DFT results

At the DFT (r2SCAN) level, ZnGa₂SeSTe₂ (space group P1, #1) (-3% biaxial strain in the (100) plane) shows a calculated Eg of 1.75 eV.
According to HSE12s, MgNi₂Al (space group P4/mmm, #123) has a calculated Eg of 0.00 eV.
At the hybrid DFT (HSE06) level, Sr2GaGe (space group Amm2) (on the lattice of Ca2GaGe) shows a calculated Eg of 0.00 eV.
At the DSH level, Pb₂BO₃Br (space group P321, #150) shows a calculated Eg of 5.28 eV. In experiments on it, the band gap is 3.33 eV (UV absorption edge).
According to SCAN0, In₂SbBi (space group P4̄m2, #115) (remark: doubtful: the k-mesh, or the interpolation on it, may be too coarse) has a calculated Eg of 0.66 eV.
At the hybrid DFT (HSE06) level, Sc₂HfMn (space group P4/mmm, #123) shows a calculated Eg of 0.00 eV.
According to revTPSS, AlB₄P₃As₂ (space group R3m, #160) (at 6 GPa) (remark: doubtful: the gap is so narrow that the bands may be crossed or inverted) has a calculated Eg of 0.03 eV.
According to r2SCAN+SOC, CuGaZn (space group P4/nmm, #129) (on the lattice of CuGaAl) has a calculated Eg of 0.00 eV.